According to DFT-PBE, ordered Mg0.5Zn0.5SnO3 in Cm, No. 8 (fixed ZnCdSn2O6 cell) has a calculated smallest direct gap of 1.559 eV.
According to DFT-PBEsol, NiAs-type RhBi has a density of states within about 0.2 eV of the Fermi level of 0.612 states/eV per atom, a mean Fermi velocity of 6.320 10⁵ m/s, a Drude plasma energy (mean over directions) of 6.281 eV, a Drude plasma energy (in the basal plane) of 6.629 eV, a Drude plasma energy (along c) of 5.519 eV and a resistivity times mean free path, ρλ (mean over directions) of 9.203 10⁻¹⁶ Ω m².
At the DFT-PBE level, wurtzite BP shows a calculated band gap of 0.99 eV. Measurements on BP (F-43m) find a band gap of 2.0 eV (300 K).
At the rSCAN level, CdZnO2 in P3m1 shows a calculated band gap of 0.36 eV.
According to r2SCAN+SOC, Au2In3Sn in R-3m (R-3m order with 50% unlike pairs) (remark: doubtful: it includes the strain energy of another functional's geometry) has a formation energy of -0.27 eV per atom.
At the DFT-PBEsol level, ZrTa6C7 in R-3m, No. 166 (under biaxial strain of +0.75% in the (0001) plane) shows a calculated band gap of 0.00 eV.
At the DFT-PBE level, MnFe2Ni2 in I4mm (+2% uniaxial strain along [001]) (remark: doubtful) shows a magnetic moment of 0.67 μB per atom.
According to DFT-PBE, VMo3Ge4Si4 in Imm2 has a volume of 14.3 Å³ per atom.
At the WC level, SnGeSi4 in Imm2, No. 44 (under biaxial strain of +1% in the (001) plane) shows a calculated band gap of 0.20 eV.
According to PET-OMAD-S (machine-learned potential), ordered ZrIn1.5Al1.5 in P-4m2, No. 115 has a lowest optical phonon at the zone centre (negative if imaginary) of 91.01 cm⁻¹.
At the MEAM (force field) level, MnFe2Co2 in Imm2 (-3% uniaxial strain along [100]) shows a volume of 11.5 Å³ per atom.
At the DFT-PBEsol level, RuIrCo in P3m1, No. 156 (under 6 GPa) shows a density of states within about 0.4 eV of the Fermi level of 1.183 states/eV per atom and a largest spin moment on one atom of 1.263 μB.
According to SevenNet-l3i5 (machine-learned potential), CaPbTi2O5Se in Amm2 has a lowest optical phonon at the zone centre (negative if imaginary) of 42.98 cm⁻¹.
According to DFT-PBE, ordered Sn0.375Ge0.625 in Pm, No. 6 (under biaxial strain of +1% in the (001) plane) has a density of states within about 0.2 eV of the Fermi level of 0.113 states/eV per atom.
According to revPBE, wurtzite GaBi in P6_3mc, No. 186 has an elastic constant C44 of 16.02 GPa, a Poisson's ratio (Hill average) of 0.261, a longitudinal speed of sound in a polycrystal of 2.993 km/s, a transverse speed of sound in a polycrystal of 1.702 km/s and an elastic Debye temperature of 172.1 K.
According to DFT-PBE, a sheet of VS2 (on the lattice of WS2) has a largest spin moment on one atom of 0.903 μB.